Computed values

Within rev-vdW-DF2, LuBiO3 in Pnma is found to have a theoretical widest gap near the Fermi level of 2.873 eV and a theoretical gap between filled and empty levels of 2.873 eV.

Within PBEsol+D3, a sulfur atom occupying a phosphorus lattice site (site 1 of 2) in Mg2Si2P3As in C2 (S doping level: 6.67%) is found to have a theoretical widest gap near the Fermi level of 1.256 eV and a theoretical gap between filled and empty levels of 0.000 eV.

Within r²SCAN, a potassium atom occupying a strontium lattice site in tetragonal double perovskite Sr2ZnWO6 (1/6 substitution) (remark: doubtful) is found to have a theoretical widest gap near the Fermi level of 3.438 eV.

SbN2F5 in Immm was studied in DFT-LDA, where its theoretical widest gap near the Fermi level equals 4.090 eV and its theoretical gap between filled and empty levels equals 4.090 eV.

Zn substituting for Cu in CuCNS in P63mc (1 in 8) was studied in GGA-PBEsol, where its theoretical widest gap near the Fermi level equals 1.135 eV and its theoretical gap between filled and empty levels equals 0.000 eV. Experimentally, undoped CuCNS (P63mc) has a band gap of 3.6 eV.

Within DD-RSH-CAM, Ga4Al2P3As3 in Pm is found to have a theoretical widest gap near the Fermi level of 1.944 eV and a theoretical gap between filled and empty levels of 1.944 eV.

Within HSE, a sulfur atom occupying a bromine lattice site (next to 2 Ca) in Rb2CaBr4 in C2/m (1/20 substitution) is found to have a theoretical widest gap near the Fermi level of 2.808 eV, a theoretical gap between filled and empty levels of 2.329 eV and a net spin moment of the cell of 1 μB.

Within HSE, a strontium atom occupying a sodium lattice site (site 1 of 2) in Na2MnSiO4 in Pc (1/8 substitution) (remark: doubtful: the moment doesn't fit the electron count, so bands are partly filled on this k-mesh) is found to have a theoretical widest gap near the Fermi level of 3.099 eV, a theoretical gap between filled and empty levels of 0.000 eV, a net spin moment of the cell of 20.75 μB and a largest spin moment on one atom of 4.535 μB.